{"formula": "4H-ZnS", "sg": "P63mc, No. 186", "xc": "PBE0", "calculated lowest direct band-gap energy E_dir [eV]": 4.206, "lab value": "band gap 3.85 eV (4H)"}
{"formula": "Na2HgO2", "sg": "I4/mmm, No. 139", "case": "(110) face, 4.9 Å film", "xc": "PBE0@PBE", "calculated lowest direct band-gap energy E_dir [eV]": 4.378}
{"formula": "AlSb", "case": "(110) face, 17.6 Å film", "xc": "HSE06@PBE", "calculated lowest direct band-gap energy E_dir [eV]": 1.829, "lab value": "bulk AlSb (zincblende, F-43m): smallest direct gap 2.22 eV (298 K, electroreflectance)"}
{"formula": "β-Ga2O3", "sg": "C2/m", "case": "(100) surface, 12.1 Å film", "xc": "HSE06@PBE", "calculated lowest direct band-gap energy E_dir [eV]": 3.649, "lab value": "bulk Ga2O3 (β, C2/m): smallest direct gap 4.9 eV (ARPES)"}
{"formula": "BN", "sg": "P-6m2, No. 187", "case": "freestanding sheet, 1 layer", "xc": "DFT-LDA", "calculated lowest direct band-gap energy E_dir [eV]": 4.611, "lab value": "BN (hexagonal (h-BN), P63/mmc): smallest direct gap 6.4 eV (film, 300 K, photocurrent spectroscopy)"}
{"formula": "ordered Ga0.2Al0.8Sb", "sg": "Imm2, No. 44", "case": "(100) face, 8.7 Å film", "xc": "HSE06+D3(BJ)", "calculated lowest direct band-gap energy E_dir [eV]": 1.285, "lab value": "Ga0.2Al0.8Sb (alloy, F-43m): band gap 1.49 eV (300 K, cast ingot, p-type 8.6e17 to 2.8e18 cm-3, optical)"}
{"formula": "Cd5S4Se", "sg": "R3m", "case": "(11-20) surface, 8.3 Å film", "xc": "DFT (PBEsol)", "calculated lowest direct band-gap energy E_dir [eV]": 1.592}
{"formula": "CuPt-ordered GaP0.5As0.5", "case": "(11-20) face, 8.0 Å film", "xc": "HSE06@PBE", "calculated lowest direct band-gap energy E_dir [eV]": 2.171, "lab value": "GaP0.5As0.5 (alloy, F-43m): smallest direct gap 2.04 eV (polycrystal, 1e+17 carriers per cm³, 300 K, electroreflectance)"}
{"formula": "PbSeO3", "sg": "P21/m, No. 11", "case": "freestanding sheet, 3 layers", "xc": "DFT-LDA", "calculated lowest direct band-gap energy E_dir [eV]": 2.760, "lab value": "bulk PbSeO3 (P21/m): band gap 3.17 eV"}
{"formula": "BeSnP2", "sg": "I-42d, No. 122", "case": "(110) face, 9.5 Å film", "xc": "DFT (PBEsol)", "calculated lowest direct band-gap energy E_dir [eV]": 0.701}
{"formula": "ordered Ga0.5Al0.5As0.5Sb0.5", "sg": "Cm, No. 8", "case": "(010) face, 8.4 Å film", "xc": "HSE06@PBE", "calculated lowest direct band-gap energy E_dir [eV]": 1.751}
{"formula": "SnSSe", "sg": "P2/m, No. 10", "case": "freestanding sheet, 2 layers", "xc": "optB88-vdW", "calculated lowest direct band-gap energy E_dir [eV]": 0.919}
{"formula": "Ga3PAsSb", "sg": "Cm", "case": "(010) surface, 8.1 Å film", "xc": "PBE0@PBE", "calculated lowest direct band-gap energy E_dir [eV]": 2.380}
{"formula": "CdTe", "case": "(110)-oriented film, about 9 Å thick, with Se for the outermost Te", "xc": "r2SCAN meta-GGA", "calculated lowest direct band-gap energy E_dir [eV]": 1.595}
{"formula": "chalcopyrite CuGaS2", "case": "(110) face, 7.5 Å film", "xc": "DFT (PBE)", "calculated lowest direct band-gap energy E_dir [eV]": 1.464, "lab value": "bulk CuGaS2 (I-42d): band gap 2.49 eV"}
{"formula": "CaF2", "case": "(010)-oriented film, about 7 Å thick, with Cl for the outermost F", "xc": "PBEsol+D3(BJ)", "calculated lowest direct band-gap energy E_dir [eV]": 6.032}
{"formula": "Si2CGe", "sg": "P3m1, No. 156", "case": "(11-20) face, 3.5 Å film", "xc": "PBEsol+D3(BJ)", "remark": "doubtful: the gap is so narrow that the bands may be crossed or inverted", "calculated lowest direct band-gap energy E_dir [eV]": 0.063}
{"formula": "ordered TiPtGe0.5Si0.5", "sg": "R3m, No. 160", "xc": "DFT (PBE)", "calculated lowest direct band-gap energy E_dir [eV]": 1.245}
{"formula": "TiGe2O6", "sg": "C2, No. 5", "xc": "DFT (PBE)", "calculated lowest direct band-gap energy E_dir [eV]": 4.065}
{"formula": "MoSn2", "sg": "P6222, No. 180", "xc": "HSEsol", "remark": "doubtful: the step to a band edge, which was taken from another method's bands, may not hold here", "calculated lowest direct band-gap energy E_dir [eV]": 0.851}
{"formula": "beta-Si3N4", "case": "(0001) face, 5.8 Å film", "xc": "vdW-DF-cx", "calculated lowest direct band-gap energy E_dir [eV]": 2.277, "lab value": "bulk Si3N4 (Fd-3m): band gap 4.85 eV (powder, soft X-ray emission and absorption)"}
{"formula": "wurtzite BeSe", "case": "(11-20) face, 11.0 Å film", "xc": "HSE03", "calculated lowest direct band-gap energy E_dir [eV]": 3.815, "lab value": "bulk BeSe (zincblende, F-43m): smallest direct gap 5.5 eV (direct gap at zone centre)"}
{"formula": "cubic K2PtBr6", "sg": "Fm-3m, No. 225", "case": "(111) face, 11.5 Å film", "xc": "HSE06@PBE", "calculated lowest direct band-gap energy E_dir [eV]": 2.366}
{"formula": "ordered MoS0.5Se1.5", "sg": "P2/m, No. 10", "case": "freestanding sheet, 1 layer", "xc": "HSE06@PBE", "calculated lowest direct band-gap energy E_dir [eV]": 2.015}